Computed values

rock-salt NaH, (110) surface plane, t_film = 6.8 Å | revPBE+D3 (remark: doubtful: it includes the strain energy of another functional's geometry) | surface energy 0.74 J/m2
Zn4TeSeS2 in P-42m | Stillinger-Weber (force field) | volume 22.8 Å³/atom
CdSiSeTe2 in #160, sheet, 2 ML | LDA (remark: doubtful) | work function 4.80 eV
β-Si3N4 in #176, sulfur-on-nitrogen substitution (site 2 of 2), substituted fraction x = 1/16 | PBE | substitution energy 5.45 eV
ZrMoSe2Te2 in #8 | PBE+D3(BJ) | density of states within about 0.2 eV of the Fermi level 0.532 states/eV per atom
SmAgCu4 in #216 | optB88-vdW+U (remark: not the ground state) | largest spin moment on one atom 5.360 μB
Sc4AlInN6 in #65, neutral nitrogen vacancy (site 2 of 4), 24-atom cell, chemical potentials of the pure elements | PET-OMat-S (machine-learned potential) | defect formation energy 1.69 eV
Pd2Ga in #62, (010) surface plane, t_film = 6.2 Å | PBE | work function 4.65 eV
ordered Ta0.5Nb0.5N in #44, boron-on-nitrogen substitution (next to 4 Nb and 2 Ta), with 25% boron | r2SCAN | lattice constant a 2.996 Å | lattice constant b 11.52 Å | lattice constant c 5.215 Å | mean distance from the doped site to its 6 nearest neighbours 2.255 Å | change in volume per atom 4.005 %
Ta3CrTe7Se, sheet | LDA | computed band gap 0.00 eV
Ti2AlAs in #44, (100) surface plane, t_film = 3.4 Å | PBE | mean distance to the nearest neighbour 2.581 Å | distance between the film's outermost nuclei 2.091 Å | shortest distance between two atoms 2.571 Å
RuCoNi2Ge4 in Pm | r2SCAN | density of states within about 0.4 eV of the Fermi level 0.382 states/eV per atom
anti-CdI2-type Ta2C, (10-10) surface plane, t_film = 5.4 Å | PBEsol | work function 3.76 eV
RbTi2CP in #99 | r2SCAN | volume 23.3 Å³/atom
Au3Zn in Pm-3m | LDA | computed band gap 0.00 eV
CaCdF4 in P4/mmm, (101) surface, 6.4 Å film | PBE0@PBE | ionization energy 10.14 eV
Ti3Ta3Ru4Cu2 in P-3m1 | PET-OMAD-S (machine-learned potential) | volume 14.7 Å³/atom
HfC in #186, (11-20) surface plane, t_film = 9.5 Å | MACE-MPA-0+D3(BJ) (machine-learned potential) | surface energy 2.39 J/m2; vs experimental value: HfC (phase not stated): mean surface energy = 2.13 J/m² (1723 K, multiphase equilibrium)
alpha-CuInSe2, neutral indium vacancy, 32-atom cell, chemical potentials of the pure elements | r2SCAN (remark: doubtful: it includes the strain energy of another functional's geometry) | defect formation energy 2.45 eV
ordered CsPbBr0.5Cl2.5 in #139 | r²SCAN+D3(BJ) (remark: doubtful: it includes the strain energy of another functional's geometry) | energy of mixing from CsPbBr3 and CsPbCl3 in the Pm-3m structure 1.660 meV/atom
ZrSnSTeSe2, sheet | LDA (remark: doubtful) | work function 5.55 eV
ZnAuGe2 in Pmn21, (100) surface, 8.0 Å film | LDA | density of states within about 0.2 eV of the Fermi level 0.339 states/eV per atom
Li4In2GaAs in C2/m | PBE+D3(BJ) | computed band gap 0.00 eV
TaSiAs in #129, (100) surface plane, t_film = 10.4 Å | r²SCAN+rVV10 | work function 4.57 eV
bcc Fe in Im-3m, (110) surface, 11.8 Å film | PBE | density of states within about 0.2 eV of the Fermi level 1.031 states/eV per atom | spin polarisation near the Fermi level 24.32 % | largest spin moment on one atom 2.496 μB
HfTiGe2Si2 in F222 | PBEsol | energy of formation -0.55 eV/atom
AgCoGaO3 in Pmn21 | PBE+rVV10L | net moment 0.51 μB/atom
half-Heusler YPtSb | HSE06 | computed smallest direct gap 0.785 eV; vs experimental value: band gap = 0.16 eV (high-temperature resistivity)
Si2CGe in #186, phosphorus-on-carbon substitution, substituted fraction x = 1/8 | PBEsol | density of states within about 0.4 eV of the Fermi level 0.198 states/eV per atom
Pt3Ga in #166 | revPBE | density of states within about 0.4 eV of the Fermi level 0.568 states/eV per atom
Ga2GeSiO7 in Cm, (010) surface, 12.4 Å film | PBEsol | ionization energy 7.66 eV
LaNi2SiGe in #107, (110) surface plane, t_film = 6.2 Å | PBEsol | work function 3.80 eV